DFT results

Calculations on Ba$_{2}$Mn$_{2}$Sb$_{2}$O [#194] (with the lattice vectors of Ba$_{2}$Mn$_{2}$Bi$_{2}$O) with PBEsol yield a density of states within about 0.4 eV of the Fermi level of 0.367 states/eV per atom, a spin polarisation near the Fermi level of -22.87 % and a largest spin moment on one atom of 3.547 μB.
Calculations on Cd$_{3}$Mg$_{3}$SSe$_{5}$ [#156] with PBEsol yield a hole mass (harmonic mean over directions) of 0.387 m_e.
With HSE06, we obtain for a sheet of Ti$_{2}$N$_{2}$FBr (+0.5% equibiaxial in-plane strain) (remark: doubtful) an electron affinity of 5.5 eV.
With PBEsol, we obtain for MgSnN2 [R3m] a bulk modulus of 122 GPa.
With MACE-MPA-0 (machine-learned potential), we obtain for In$_{2}$GaSb$_{3}$ [#44] a volume of 34 Å³ per atom.
Calculations on chromic anhydride [#40] ((001) biaxial strain, ε = -3.6%) with HSE06 yield a calculated smallest direct gap of 3.328 eV. As measured, unstrained CrO3 (Ama2) has an optical gap of 2.0 eV (crystalline).
Calculations on Pb$_{2}$TeSe [#26] with r2SCAN+rVV10 yield a calculated band gap of 0.7 eV. In the lab, PbSe0.5Te0.5 (alloy, Fm-3m) shows a band gap of 0.3 eV (300 K, optical gap).
With HSE06, we obtain for Mg$_{2}$SnSe$_{3}$ [#71] a calculated smallest direct gap of 1.415 eV.
With revPBE, we obtain for GeSi$_{3}$ [#156] (at p = 1 GPa) a volume of 21 Å³ per atom.
With PET-MAD-S 1.6 (machine-learned potential), we obtain for Ga4Al2N3As3 [P3m1] a shear modulus (Hill average) of 54.59 GPa, a Young's modulus (Hill average) of 139.3 GPa, an elastic constant C11 of 169.0 GPa, an elastic constant C12 of 54.18 GPa, an elastic constant C13 of 73.36 GPa and an elastic constant C33 of 201.6 GPa.
With PBE, we obtain for Ti$_{2}$TaWRu$_{4}$ [#123] a calculated band gap of 0.0 eV.
With PBEsol, we obtain for hcp Zn [P63/mmc] (at 2 GPa) a density of states within about 0.2 eV of the Fermi level of 0.178 states/eV per atom, a mean Fermi velocity of 14.52 10⁵ m/s and a melting point of 753.7 K. Experimentally, Zn (P63/mmc) at ambient pressure has a melting point of 419.4 °C (gas-thermometer-calibrated thermocouple).